Calculations on TaNb4As5 (C2/m, monoclinic) with GGA-PBEsol yield a calculated band gap of 0.0 eV.
Calculations on TaZrPt2Te8 (P2/m, monoclinic) with GGA-PBEsol yield a calculated band gap of 0.0 eV.
With HSE, we obtain for WSSe (P-6m2, hexagonal) (P-6m2-ordered, unlike-pair fraction 5%) a calculated band gap of 1.1 eV. As measured, WSSe (P3m1) has an optical gap of 1.9 eV (film, 1 layer, 0 K, photoluminescence).
With r²SCANh, we obtain for Sc2AlN3 (Immm, orthorhombic) ((001)-plane biaxial strain: +3%) a calculated band gap of 1.6 eV.
Calculations on RuCo2Ag (P3m1, trigonal) with GGA-PBE yield a calculated band gap of 0.0 eV.
Calculations on In2GaAlO6 (Cm, monoclinic) ((001)-plane biaxial strain: +1%) with PBE+D3(BJ) yield a calculated band gap of 1.5 eV.
Calculations on rock salt ScSb with HSE yield a calculated band gap of 0.0 eV.
Calculations on Mo4SSe7 (P3m1, trigonal) with DFT-LDA yield a calculated band gap of 0.6 eV.
With PBE0, we obtain for PbGeP2 (P3m1) (-3.6% biaxial strain in the (0001) plane) (remark: doubtful: the step to a band edge, which was taken from another method's bands, may not hold here) a calculated band gap of 0.9 eV.
Calculations on ZrTiSi2 (Pmmm, orthorhombic) (under an applied pressure of 8 GPa) with GGA-PBE yield a calculated band gap of 0.0 eV.
Calculations on PbTiO3 (Pm-3m, cubic) (at the lattice parameters of PbZrO3) with GW (G0W0@PBE) yield a calculated band gap of 2.5 eV.
Calculations on PbSnSTe (R3m, rhombohedral) (under an applied pressure of 1 GPa) with B3PW91 (remark: doubtful: the step to a band edge, which was taken from another method's bands, may not hold here) yield a calculated band gap of 0.8 eV.